First-principles data

Crystal; Symmetry; Functional; Result; experiment
monoclinic ScSe2; C2/m; HSE; theoretical smallest valence-to-conduction band separation at the same k-point 1.69 eV; -
tetragonal Nb4O5; P4_2/nmc; HSE; theoretical electronic band gap 0.9 eV; -
layered perovskite Sr2RuO4; I4/mmm; r²SCAN; V/N 14 Å^3/atom; volume 13.75 Å³/atom (diffraction)
Sr2CoSe4; P4/nmm; r²SCAN; net magnetic moment μ 0.0 Bohr magnetons per atom; -